Simulation summary

According to r2SCAN, PbYIn9Hf(BO3)12 (P3) has an atomic volume of 11.0 Å³/atom.
At the r2SCAN level, MgBe2(PO4)2 (P21/c) shows an atomic volume of 10.0 Å³/atom.
According to r2SCAN, Y4Pt7Ga6 (Im-3m) has an atomic volume of 18.4 Å³/atom.
According to r²SCAN+rVV10, Zr2SnN4 (Fd-3m) has an atomic volume of 13.5 Å³/atom.
At the PBE0 level, MgTiTeO6 (P312) shows an atomic volume of 11.2 Å³/atom.
At the HSE06 level, Cs2Ti6O13 (C2/m) (spin-restricted) shows an atomic volume of 13.4 Å³/atom.
At the r²SCAN+U level, V2Si4O13 (C2) shows an atomic volume of 15.8 Å³/atom.
At the r²SCAN+D4 level, Th2C (R-3m) shows an atomic volume of 24.6 Å³/atom.
At the LDA level, TiNb3Re2B4 (Amm2) shows an atomic volume of 11.4 Å³/atom.
At the r2SCAN level, Sc3Hf6Co8 (I4/mmm) shows an atomic volume of 16.4 Å³/atom.
According to r2SCAN, Ba2TaF9 (P-62m) has an atomic volume of 13.9 Å³/atom.
At the r2SCAN level, Cu2PdAuO4 (Pnnm) shows an atomic volume of 12.2 Å³/atom.
According to r2SCAN, BeGa2GeN4 (Pmn21) has an atomic volume of 10.3 Å³/atom.
According to r2SCAN, Zr4O (R-3m) has an atomic volume of 20.2 Å³/atom.
At the r²SCAN+rVV10 level, Mg2In3 (Cmmm) shows an atomic volume of 23.1 Å³/atom.
Experimentally, V2O5 (Pmmn) has a volume of 12.65 Å³/atom (diffraction). At the r²SCAN+D4 level, V2O5 (C2/m) shows an atomic volume of 12.6 Å³/atom.